First-principles data

We ran PBEsol on CaGe4O9 (C2) and found that its Hill shear modulus is 43.40 GPa, its polycrystalline Young's modulus (Hill) is 116.1 GPa, its ν<sub>H</sub> is 0.338, its speed of sound (longitudinal, polycrystalline) is 6.168 km/s and its S-wave velocity of the polycrystalline material is 3.054 km/s.
When Ti2SiO (R3m) is calculated with r2SCAN+D3(BJ), the calculated band-gap energy is 0.00 eV.
We ran PBEsol on the Mn-Fe compound MnFe<sub>3</sub> (Pm-3n, no. 223) (remark: doubtful) and found that its average volume per atom is 10.8 Å³/atom.
When the Zr-Ti-Al compound ZrTi<sub>2</sub>Al<sub>4</sub> (I4/mmm, no. 139) is calculated with TM, the calculated band-gap energy is 0.00 eV.
When Cd<sub>4</sub>SSe<sub>2</sub>Te (P-4m2, no. 115) is calculated with PBEsol, the average volume per atom is 28.7 Å³/atom.
When the Rh-Pt compound RhPt<sub>3</sub> (Pmmm, no. 47) is calculated with rMS-RPBEl, the D(E) averaged from about 0.2 eV below to about 0.2 eV above E<sub>F</sub> is 1.796 states/eV per atom and the ⟨v<sub>F</sub>⟩ is 3.235 10⁵ m/s.
We ran r2SCAN+D3(BJ)-ATM on gahnite (ZnAl<sub>2</sub>O<sub>4</sub>) (-2% biaxial strain in the (110) plane) and found that its average volume per atom is 9.1 Å³/atom. Experiment gives unstrained ZnAl2O4 (Fd-3m) a volume of 9.46 Å³/atom (diffraction).
When cadmium mercury zinc selenide (Cd<sub>2</sub>HgZnSe<sub>4</sub>) (R3m, no. 160) is calculated with LDA, the average volume per atom is 26.3 Å³/atom.
We ran HISS+SOC on Cu2MgSiSe2Te2 (C2) and found that its calculated band-gap energy is 2.21 eV.
We ran LDA on MgTe (F-43m) and found that its calculated minimum direct band gap is 2.097 eV. In experiments on it, the band gap is 3.5 eV (quoted in the Experimental column of Table 1).
When Sr2CrNbO6 (C2/m) (at 6 GPa) is calculated with HSE12 (remark: not the ground state), the average volume per atom is 11.7 Å³/atom.
When Cd<sub>2</sub>Zn<sub>3</sub>S<sub>2</sub>Te<sub>3</sub> (R3m, no. 160) (at 1 GPa) is calculated with LDA, the average volume per atom is 25.1 Å³/atom.
We ran r2SCAN on bismuth niobium oxide (BiNbO<sub>4</sub>) (I4<sub>1</sub>/a, no. 88) and found that its average volume per atom is 13.4 Å³/atom. When BiNbO4 (P-1) is measured, the volume is 13.55 Å³/atom (diffraction).
When the Ni-Cu compound NiCu<sub>4</sub> (I4/m, no. 87) is calculated with HSE06, the D(E) averaged from about 0.4 eV below to about 0.4 eV above E<sub>F</sub> is 0.308 states/eV per atom.
When lanthanum aluminum selenide (LaAlSe<sub>2</sub>) (P2<sub>1</sub>, no. 4) (on the lattice of LaGaSe2) is calculated with PBEsol, the lowest ω<sub>opt</sub>(Γ) (< 0 if imaginary) is 62.24 cm^-1.
When anatase-type ZrO<sub>2</sub> (-1.2% biaxial strain in the (110) plane) is calculated with PBEsol, the strain-induced change in total energy is 2.342 meV per atom and the mean in-plane normal stress in the tension-positive convention is -2.041 GPa.
We ran MS2 on NaGeP (R3m, no. 160) and found that its average volume per atom is 21.6 Å³/atom.
When Hf<sub>2</sub>PtS<sub>4</sub>Se<sub>2</sub> (P3m1, no. 156) is calculated with r2SCAN+D3(BJ), the ΔH<sub>f</sub> is -1.36 eV per atom.
When ZrTa2C3 (Immm) is calculated with SevenNet-0 (machine-learned potential), the average volume per atom is 11.8 Å³/atom.
We ran r2SCAN on half-Heusler ZrPdSn and found that its crystallographic density D<sub>x</sub> is 8.162 g cm⁻³, its avg. NN distance r<sub>NN</sub> is 2.755 Å, its lattice parameter a is 6.361 Å and its average Zr-site bond length (4 nearest neighbors) is 2.755 Å. Experimentally, it has a density of 8.32 g/cm³ (AgAsMg type, powder, X-ray density) and a = 6.321 Å (diffraction).
We ran SCAN on vanadium rhodium antimonide (VRhSb) (F-43m, no. 216) (at 2.5 GPa) and found that its average volume per atom is 17.8 Å³/atom.
We ran r2SCAN on cadmium mercury zinc selenide (CdHg<sub>2</sub>Zn<sub>2</sub>Se<sub>5</sub>) (I-4m2, no. 119) and found that its lowest ω<sub>opt</sub>(Γ) (< 0 if imaginary) is 20.01 cm^-1, its mean κ<sub>lat</sub> (T = 300 K) is 1.146 W m-1 K-1, its basal-plane (⊥ c) lattice thermal conductivity at room temperature is 1.369 W m-1 K-1 and its Tr(κ<sub>L</sub>)/3 at room temperature with zero isotopic mass variance is 1.160 W m-1 K-1.
We ran HSE06 on the Rh-Pt compound RhPt<sub>5</sub> (C2/m, no. 12) and found that its elastic-constant Debye temperature T<sub>D</sub> is 182.6 K.
We ran PET-OMat-S (machine-learned potential) on the Mg-Au-Al compound MgAu<sub>2</sub>Al (P4/mmm, no. 123) and found that its lowest ω<sub>opt</sub>(Γ) (< 0 if imaginary) is 47.87 cm^-1.